Calculated properties

TiW$_{4}$Ru$_{5}$ (P4/mmm), (001) biaxial strain, ε = +1.6%
functional: r2SCAN
lattice constant a: 2.915 Å
lattice constant c: 17.60 Å
density: 14.30 g/cm³
mean distance to the nearest neighbour: 2.695 Å
shortest distance from W to its first shell of neighbours: 2.731 Å
longest distance from W to its first shell of neighbours: 2.915 Å

In$_{2}$AlGaO$_{6}$ (R3), -3% (0001) biaxial strain, out-of-plane dimension fixed
functional: revPBE
energy relative to the unstrained cell: 30.02 meV/atom
mean in-plane stress, positive in tension: -15.18 GPa

LaInN$_{2}$ (P4/mmm)
functional: r2SCAN+rVV10
volume: 16 Å³/atom

Hf2ZrSiO8 (Pmm2)
functional: MACE-MPA-0 (machine-learned potential)
volume: 11 Å³/atom

rock-salt CdS (Fm-3m)
functional: CHGNet 0.3.0 (machine-learned potential)
bulk modulus: 75 GPa
experiment: CdS (hexagonal, P63mc): bulk modulus = 59 GPa (polycrystal, 293 K)

Mg$_{3}$FeRh$_{8}$O$_{16}$ (Cm)
functional: r2SCAN
magnetic moment: 0.1 μB/atom

Cs2F6InRb (Fm-3m, cubic)
functional: HSE06@PBE
calculated smallest direct gap: 7.611 eV

TaNbP2 (Pmm2), -1% uniaxial strain along [100]
functional: r2SCAN
density of states within about 0.2 eV of the Fermi level: 0.152 states/eV per atom

BaTiO$_{3}$ (Amm2), (001) biaxial strain, ε = +2.4%
functional: MACE-MPA-0 (machine-learned potential)
energy relative to the unstrained cell: 13.54 meV/atom
mean in-plane stress, positive in tension: 6.337 GPa

LaFeO3 (R-3c)
functional: PBEsol
density of states within about 0.2 eV of the Fermi level: 0.549 states/eV per atom
spin polarisation near the Fermi level: -63.88 %
largest spin moment on one atom: 2.551 μB
energy relative to the Pm-3m structure: -13.88 meV/atom
experiment: LaFeO3 (orthorhombic perovskite, Pnma): ordered moment = 4.6 μB (for Fe)

KNbO$_{3}$ (P4mm), (001) biaxial strain, ε = +0.75%
functional: LDA
energy relative to the unstrained cell: 1.701 meV/atom
mean in-plane stress, positive in tension: 3.180 GPa

wurtzite GaN (P63mc)
functional: PBEsol+D3(BJ)
remark: without LO-TO splitting
highest zone-center phonon: 694 cm-1
experiment: highest zone-centre phonon = 692 cm⁻¹ (300 K, inelastic x-ray scattering)

HfPtSi (F-43m)
functional: PBEsol
calculated band gap: 1.3 eV

WPt (Pmma), keeping the WAg lattice
functional: LDA
calculated band gap: 0.0 eV

NbSe$_{2}$, sheet, strained +2.4% along both in-plane axes
functional: MACE-MPA-0 (machine-learned potential)
lowest optical phonon at the zone centre (negative if imaginary): 108.3 cm⁻¹

WS2 (P63/mmc), -1.2% biaxial strain in the (0001) plane
functional: PBE+D3(BJ)
lattice constant a: 3.116 Å
lattice constant c: 12.18 Å
density: 8.042 g/cm³
mean distance to the nearest neighbour: 2.400 Å
shortest distance from W to its first shell of neighbours: 2.400 Å
longest distance from W to its first shell of neighbours: 2.400 Å
experiment: unstrained WS2 (C7, P63/mmc): a = 3.16, c = 12.3 Å; unstrained WS2 (tungstenite, hexagonal, P63/mmc): density = 7.5 g/cm³ (283 K)

GeSi$_{3}$O$_{8}$ (P2/m), -1.6% uniaxial strain parallel to [100]
functional: PBEsol
calculated smallest direct gap: 3.926 eV

tetragonal HfO$_{2}$, (100) biaxial strain, ε = -2.4%
functional: PBEsol
calculated band gap: 4.4 eV
experiment: unstrained HfO2 (amorphous): band gap = 5.7 eV (electron energy loss spectroscopy)

ScAlO$_{3}$ (C2/m), (001) biaxial strain, ε = -1.5%
functional: PET-OMAD-S (machine-learned potential)
energy relative to the unstrained cell: 4.938 meV/atom
mean in-plane stress, positive in tension: -5.211 GPa

4H-SiC (P63mc), +3% uniaxial strain along [0001], other dimensions held
functional: HSE06
calculated smallest direct gap: 4.308 eV
experiment: unstrained SiC (3C, F-43m): smallest direct gap = 6.0 eV (298 K)

zinc-blende CuCl
functional: LDA
hole mass (harmonic mean over directions): 0.566 m_e
experiment: hole mass = 2 m_e

ScCu$_{2}$InO$_{4}$ (C2/m), (001) biaxial strain, ε = -2%
functional: PET-OMAD-S (machine-learned potential)
energy relative to the unstrained cell: 7.877 meV/atom
mean in-plane stress, positive in tension: -4.620 GPa

BiOBr (Pnma)
functional: PBEsol
calculated smallest direct gap: 2.846 eV
experiment: BiOBr (P4/nmm): smallest direct gap = 3.0 eV (293 K, optical absorption)

Ga5Al3Se8 (P3m1), -2% biaxial strain in the (0001) plane
functional: PBE+D3(BJ)
lowest optical phonon at the zone centre (negative if imaginary): 13.27 cm⁻¹
mean electronic relative permittivity: 7.419
long-wavelength refractive index (mean over directions): 2.724

calcite CaCO$_{3}$, (0001) biaxial strain, ε = +1.6%
functional: PBEsol
calculated band gap: 5.0 eV

WZrSeTe$_{3}$ (P3m1)
functional: WC
density of states within about 0.2 eV of the Fermi level: 0.330 states/eV per atom

high quartz (SiO$_{2}$), (0001) biaxial strain, ε = +1.6%
functional: non-SCC DFTB (tight binding)
energy relative to the unstrained cell: 2.857 meV/atom
mean in-plane stress, positive in tension: 2.205 GPa

cubic ZrN, -2.4% uniaxial strain parallel to [001]
functional: PBE
density: 7.318 g/cm³
mean distance to the nearest neighbour: 2.242 Å
shortest distance from N to its first shell of neighbours: 2.242 Å
longest distance from N to its first shell of neighbours: 2.308 Å
mean transverse strain: 0.468 %
experiment: unstrained ZrN (fcc, Fm-3m): density = 7.09 g/cm³

HfZr$_{3}$C$_{2}$N$_{2}$ (Cm), (100) biaxial strain, ε = +1.5%
functional: PBEsol
density of states within about 0.2 eV of the Fermi level: 0.266 states/eV per atom

W$_{2}$TeO$_{9}$ (Cmmm)
functional: HSE06@PBE
calculated smallest direct gap: 3.124 eV

MoRu (P-6m2), at 2.5 GPa
functional: r2SCAN
change in volume: -0.838 %

SnGeRhVTe$_{6}$, sheet
functional: HSE06
remark: doubtful
electron affinity: 4.2 eV